1. Sr<sub>4</sub>GaSi<sub>3</sub> (strontium gallium silicide) in Pmm2, no. 25, uniaxial strain ∥ [001]: -1%: DFT-PBEsol average volume per atom 27.5 Å^3/atom
2. Sc<sub>4</sub>O<sub>3</sub> (scandium oxide) in I4/mmm, no. 139: DFT-PBEsol average volume per atom 12.5 Å^3/atom
3. K2ZnSnSe4 in I-42m: DFT-HSE06 average volume per atom 28.0 Å^3/atom
4. Br1 Ge1 P1 in P6<sub>3</sub>mc, no. 186, under 1 GPa pressure: r2SCAN+D3(BJ) average volume per atom 22.5 Å^3/atom
5. B1 Ga2 In3 P6 in P3m1, no. 156: GFN1-xTB (tight binding) average volume per atom 22.6 Å^3/atom
6. C<sub>4</sub>H<sub>6</sub>N<sub>4</sub>O<sub>3</sub>S<sub>2</sub> in P-1, no. 2, under 6 GPa pressure: r2SCAN+D3(BJ)-ATM average volume per atom 8.6 Å^3/atom; vs experiment: C4H6N4O3S2 (P-1) at ambient pressure: volume 10.81 Å³/atom (100 K, diffraction)
7. Ti5Ir3 in Im-3m: DFT-HSE06 average volume per atom 14.8 Å^3/atom
8. Mg<sub>4</sub>Co intermetallic in Ibam, no. 72: DFT-PBEsol average volume per atom 19.3 Å^3/atom
9. Ca3 Mg1 N2 P2 Zn2 in Pm, no. 6: DFT-PBEsol average volume per atom 17.2 Å^3/atom
10. ZrV<sub>2</sub>WN<sub>2</sub> (zirconium vanadium tungsten nitride) in P4mm, no. 99: DFT-PBEsol average volume per atom 11.6 Å^3/atom
11. LaSc<sub>6</sub>GaN<sub>8</sub> (lanthanum scandium gallium nitride) in C2/m, no. 12: DFT-r2SCAN average volume per atom 12.2 Å^3/atom
12. Ba2Mn3Sb2O2 in I4/mmm: DFT-PBEsol average volume per atom 19.4 Å^3/atom
13. Pb7 S1 Se5 Te1 in R3m, no. 160, uniaxial strain ∥ [0001]: +1.5%: PET-OMat-S (machine-learned potential) average volume per atom 30.4 Å^3/atom
14. In<sub>2</sub>CrO<sub>6</sub> (indium chromium oxide) in I-42m, no. 121: DFT-r2SCAN average volume per atom 12.3 Å^3/atom
15. Au<sub>6</sub>ZnGa intermetallic in P-6m2, no. 187: DFT-PBEsol average volume per atom 16.6 Å^3/atom
16. Ag<sub>4</sub>In intermetallic in R-3m, no. 166: DFT-PBEsol average volume per atom 17.9 Å^3/atom